At the HSE12 level, Cu<sub>3</sub>In in I4/mmm shows a V/N of 14.3 A^3/atom. At the r2SCAN+SOC level, Cu2ZnAsS4 in I-42m shows a density of states within about 0.2 eV of the Fermi energy of 0.376 states/eV per atom. At the DFT (r2SCAN) level, Be3Cu5S6Se2 in P3m1 shows a V/N of 16.8 A^3/atom. At the PET-OMat-S (machine-learned potential) level, Ga2AlNP2 in Imm2 (at 8 GPa) shows a V/N of 15.9 A^3/atom. According to TPSSh, AgAu<sub>2</sub>TeSe<sub>3</sub>Br in Cm has a calculated band gap E<sub>g</sub> of 1.43 eV. At the MACE-MPA-0 (machine-learned potential) level, CaMg2Sb2 in P-3m1 shows a V/N of 28.9 A^3/atom. Experiment gives it a volume of 28.51 Å³/atom (diffraction). At the GAM level, CdB<sub>2</sub>PbO<sub>6</sub> in R-3 shows a hole effective mass (harmonic mean over directions) of 1.677 m0. At the PET-MAD-S 1.6+D3(BJ) (machine-learned potential) level, ScGaAlN<sub>3</sub> in I4mm shows a V/N of 9.6 A^3/atom. At the DFT (PBEsol) level, KNO3 in R3m shows a ΔH<sub>f</sub> of -1.12 eV/atom. Measurements on KNO3 (Pnma) find a formation enthalpy of -494.5 kJ/mol (298.15 K, National Bureau of Standards evaluation of thermochemical measurements). At the mBEEF level, Sr<sub>2</sub>ZnGa<sub>3</sub> in Cm (remark: doubtful: it includes the strain energy of another functional's geometry) shows a ΔH<sub>f</sub> of -0.44 eV/atom. At the PET-MAD-S 1.6 (machine-learned potential) level, RuPt<sub>3</sub> in I4/mmm shows a ΔH<sub>f</sub> of 0.03 eV/atom. According to DFT (PBEsol), LaIn<sub>4</sub>AgS<sub>8</sub> in R3m has a lowest ω<sub>opt</sub>(Γ) (< 0 if imaginary) of 23.31 cm-1.